1. orthorhombic ordered Si0.25Ge0.75 in Cmcm: GFN1-xTB (tight binding) volume 24 Å³/atom
2. SnGe5N8 in R-3m, -2.4% biaxial strain in the (11-20) plane, other dimensions held: r²SCAN energy relative to the unstrained cell 25.10 meV/atom, mean in-plane stress, positive in tension -16.04 GPa
3. monoclinic Bi2Sb2S3Te3 in Cm: LDA energy of formation -0.2 eV/atom
4. fcc Cu: WC volume 11 Å³/atom; vs measured: volume 11.81 Å³/atom (diffraction)
5. cubic GdBa in Pm-3m: GGA-PBEsol (remark: doubtful) density of states within about 0.2 eV of the Fermi level 2.712 states/eV per atom, spin polarisation near the Fermi level -36.63 %
6. tetragonal ordered Ta0.75Nb0.25Al in I4/mmm: SevenNet-l3i5 (machine-learned potential) volume 17 Å³/atom
7. orthorhombic ordered W0.25Mo0.75Se2 in Pmm2: GGA-PBE theoretical band gap 0.9 eV
8. FeTe, two-dimensional crystal: r²SCAN largest spin moment on one atom 2.726 μB